Simulation summary

BaSi (barium monosilicide) (Cmcm, No. 63), (100) facet, t_film = 12.3 Å
functional: r²SCAN
workfunction: 3.06 eV

CaCdSn (P31m), neutral Sn vacancy (next to 3 Ca and 6 Cd), 27-atom cell
functional: LDA
mean radial displacement of the defect's first coordination shell (positive outward): -0.151 angstrom
maximum host-atom displacement: 0.182 angstrom

Y3ScGaInN6 (Cm)
functional: GGA-PBEsol
mean Sc–neighbor distance (6 nearest neighbors): 2.266 angstrom
mean Ga–neighbor distance (6 nearest neighbors): 2.320 angstrom

CuCrSe2 (copper chromium diselenide) (R3m, No. 160), (11-20) facet, t_film = 7.3 Å
functional: GGA-PBE
remark: doubtful: it includes the strain energy of another functional's geometry
surface energy: 0.44 J/m2

AlBN2 (P3m1, No. 156), (11-20) facet, t_film = 5.7 Å
functional: GGA-PBEsol
IP: 5.15 eV

Ni3CoSi4, film with its surfaces parallel to the (100) planes, ca. 8 Å thick, in the ordered crystal's own setting, outermost Si sites occupied by Ge
functional: RPBE
workfunction: 4.64 eV

Cs2PtF6 (cesium hexafluoroplatinate(IV)) (Fm-3m, No. 225), O-for-F substitution, x_O = 4.17%
functional: GGA-PBEsol
unit cell dimension a: 8.973 angstrom
mean separation between the doped site and its nearest neighbour (NN): 1.858 angstrom
change in average atomic volume: 0.138 %

orthorhombic cesium lead bromide (Pnma, No. 62)
functional: LDA
volume per atom: 34.2 Å3/atom
experimental value: volume = 39.66 Å³/atom (293 K, diffraction)

Al2InYO6 (R3, No. 146)
functional: GGA-PBE
relative permittivity εr (electronic contribution, averaged over directions): 4.026
mean long-wavelength refractive index: 2.006
signed birefringence (nε − nω): -0.085

ordered Ge0.5Si0.5O2 (C2, No. 5)
functional: GGA-PBEsol
heat of formation: -2.27 eV atom⁻¹

ordered Mg0.2Zn0.8S (Imm2, No. 44), (100) facet, t_film = 3.8 Å
functional: HSE06@PBE
calculated minimum direct band gap: 4.137 eV

GaIn2N3 (P3m1, No. 156), neutral Ga vacancy (site 1 of 2), 36-atom simulation cell
functional: r²SCAN
net μ_spin per cell: 3 μB
maximum local spin moment: 0.513 μB

Cu2ZrP2 (P-3m1), (0001) surface, 18.3 Å film
functional: LDA (VWN)
remark: doubtful: it includes the strain energy of another functional's geometry
surface energy: 0.88 J/m2

BaSrHf2O6 (I-42m)
functional: GGA-PBEsol
volume per atom: 13.9 Å3/atom

α-quartz SiO2 (P3221), (0001) surface, 5.5 Å film
functional: LAK
calculated minimum direct band gap: 4.339 eV
experimental value: bulk SiO2 (P42/mnm): optical gap = 8.75 eV (single crystal, 290 K, optical absorption threshold)

roquesite (copper indium sulfide), Hg-for-In substitution, 1 of 8 replaced
functional: GGA-PBE
unit cell dimension a: 5.568 angstrom
lattice parameter c: 11.28 angstrom
average distance from the dopant site to its 4 nearest neighbors: 2.578 angstrom
change in average atomic volume: 0.001 %

NiPtGe2 (Pmc21, No. 26), (010) facet, t_film = 12.1 Å
functional: GGA-PBEsol
surface energy: 2.02 J/m2

VCoP2 (P63/mmc, No. 194)
functional: GGA-PBE
elastic tensor component C33: 323.0 GPa
elastic tensor component C44: 145.5 GPa

ZnMg5Si2O10 (C2/m, No. 12)
functional: SevenNet-l3i5 (machine-learned potential)
Debye temperature derived from elastic moduli: 666.5 K

rock-salt TiN (Fm-3m), (001) surface, 12.7 Å film
functional: r²SCAN
N(E) within ~0.2 eV of EF: 0.359 states/eV per atom

zinc blende cadmium selenide (F-43m, No. 216)
functional: LDA
unit cell dimension a: 6.024 angstrom
mass per unit volume: 5.814 g/cc
mean NN distance: 2.609 angstrom
mean Se–neighbor distance (4 nearest neighbors): 2.609 angstrom
experimental value: a = 6.05 Å (β (cubic)), density = 5.674 g/cm³ (sphalerite)

AgPd3 (I4/mmm, No. 139), (100) facet, t_film = 7.8 Å
functional: GGA-PBEsol
surface energy: 1.70 J/m2

Ga2AlAu3Te6 (Cm, No. 8)
functional: PET-MAD-S 1.6 (machine-learned potential)
heat of formation: -0.23 eV atom⁻¹

3R-tungsten disulfide, two-dimensional (2D) nanosheet, layer count 5
functional: PBE+D3(BJ)
mean NN distance: 2.408 angstrom
distance between the outermost atomic planes: 27.36 angstrom
avg. interlayer spacing: 6.052 angstrom

Na2S (Pnma), (001) surface, 8.3 Å film
functional: HSE06@PBE
IP: 4.53 eV

SiC (silicon carbide) (P3m1, No. 156), neutral Si vacancy (site 1 of 3), 24-atom simulation cell
functional: r2SCANh
remark: doubtful
calculated largest spacing between adjacent energy levels near the Fermi level: 0.796 eV
experimental value: undoped SiC (phase not stated): band gap = 2.3 eV (298 K, one of two polymorphs)

α-quartz germanium dioxide, neutral interstitial Ge, 27-atom simulation cell
functional: PBE+D3
calculated largest spacing between adjacent energy levels near the Fermi level: 1.733 eV
calculated energy gap between occupied and unoccupied states: 1.733 eV
experimental value: undoped GeO2 (hexagonal, quartz type, P3121): band gap = 6.6 eV

Cu3InO2 (R-3m, No. 166), neutral In vacancy, 24-atom supercell, referenced to the pure elements
functional: MACE-MPA-0 (machine-learned potential)
E_form: 0.38 eV

diamond cubic silicon (Fd-3m, No. 227), neutral H interstitial, 32-atom supercell, referenced to the pure elements
functional: AM05
remark: doubtful: it includes the strain energy of another functional's geometry
E_form: 1.40 eV

W2TiVO8 (Immm), neutral V-on-W antisite, 36-atom cell, from the pure elements
functional: GGA-PBE
remark: not the ground state
E_form: -1.24 eV

Ti2CaSrO6 (I-42m, No. 121), Ba-for-Sr substitution, 1 of 4 replaced
functional: GGA-PBEsol
remark: doubtful: it includes the strain energy of another functional's geometry
substitution energy: 0.41 eV

In5Ga2P7 (Cm), Sn substituting for In (site 3 of 3), 1 in 10
functional: PET-OMat-S (machine-learned potential)
substitution energy: 0.66 eV